Computed values

Compound, Symmetry, Method, Mean atomic volume [Å3/atom], lab value
monoclinic Sr2FeSbO6, P21/c, r2SCAN+U, 12.5, -
orthorhombic HfO2, Pmn21, PBE0, 11.1, HfO2 (P21/c): volume = 11.53 Å³/atom (diffraction)
hexagonal KSnSb, P63mc, r2SCAN+rVV10, 35.9, volume = 35.89 Å³/atom (diffraction)
orthorhombic LiGaF4, Cmmm, r2SCAN, 10.4, -
tetragonal Y3SbO4, P4/mmm, PBE, 18.7, -
BeF2, P3121, PBE, 14.1, BeF2 (P6222): volume = 12.43 Å³/atom (diffraction)
tetragonal Tl2AlCrF6, I4/mmm, r2SCAN+U, 15.4, -
monoclinic SrSiH6, C2/c, PBE, 9.9, -